{"formula": "FeS2", "sg": "C2/m", "xc": "r²SCAN", "average volume per atom [A^3/atom]": 13.9, "experiment": "FeS2 (Pa-3): volume = 13.24 Å³/atom (diffraction)"}
{"formula": "tetragonal Cu₁₂Ga₃Ge", "sg": "P4/mmm", "xc": "r²SCAN", "elastic constant C11 [GPa]": 181, "elastic constant C12 [GPa]": 129, "elastic constant C13 [GPa]": 132, "elastic constant C33 [GPa]": 178, "elastic constant C44 [GPa]": 77.4, "elastic constant C66 [GPa]": 77.7}
{"formula": "orthorhombic Ba₂CaWN₄", "sg": "Pbca", "xc": "r²SCAN shifted to the HSE06 gap", "direct absorption onset at α = 1 μm⁻¹ [eV]": 3.56, "theoretical absorption onset relative to the band gap [eV]": 0.09, "direct absorption onset at α = 10 μm⁻¹ [eV]": 3.80, "α_direct at λ = 589 nm [per μm]": 0.00, "ideal solar cell efficiency for a 0.5 μm thick absorber with direct absorption only [%]": 1.1}
{"formula": "tetragonal CsAgF₃", "sg": "I4/mcm", "xc": "r²SCAN shifted to the HSE06 gap", "n(0)": 2.24, "high-frequency dielectric constant": 5.01, "n(589 nm)": 2.98, "long-wavelength birefringence": 0.609, "birefringence at 589 nm": 1.468, "direct absorption onset at α = 1 μm⁻¹ [eV]": 2.11}
{"formula": "hexagonal DyPtSn", "sg": "P-62m", "xc": "r²SCAN", "CIE L*": 76, "a* coordinate in CIELAB color space": 0.00, "CIELAB b*": 7, "CIELAB chroma": 7}
{"formula": "cubic CrMnCoSi", "sg": "F-43m", "xc": "r²SCAN", "CIE L*": 78, "a* coordinate in CIELAB color space": -3, "CIELAB b*": -3, "CIELAB chroma": 4}
{"formula": "orthorhombic SrZn₂GaAl", "sg": "Imm2", "xc": "r²SCAN", "Sr-site V_zz [×10²¹ V/m²]": 2.47, "Sr quadrupolar asymmetry parameter η_Q": 0.07, "magnitude of C_Q(Sr) [MHz]": 18.2, "maximum strontium nuclear quadrupole resonance (NQR) frequency [MHz]": 3.03, "Ga-site V_zz [×10²¹ V/m²]": -1.74, "Ga quadrupolar asymmetry parameter η_Q": 0.36}
{"formula": "orthorhombic NiRh₂F₁₁", "sg": "Iba2", "xc": "r²SCAN+U+rVV10", "E_form [eV/atom]": -1.68}